Computed values

Q: What does MS-B86bl give for the (110) surface of BaMgH4 (space group Cmcm) (7.9 Å film)?
A: The calculated E_g (direct) is 2.490 eV.

Task: estimate the GW (G0W0 from r2SCAN) result for the (110) face of Ca2Hf3O8 (space group C2/m) (5.5 Å film).
Answer: calculated E_g (direct) 6.260 eV

As measured, bulk CdO3Sn (Pnma) has a band gap of 3.0 eV (powder).
Task: estimate the HSE03 result for the (100) face of perovskite CdO3Sn (11.2 Å film).
Answer: calculated E_g (direct) 2.266 eV

Q: What does hybrid DFT (HSE06) give for the (11-20) surface of RbTlI2 (space group R3m) (12.3 Å film)?
A: The calculated E_g (direct) is 3.583 eV.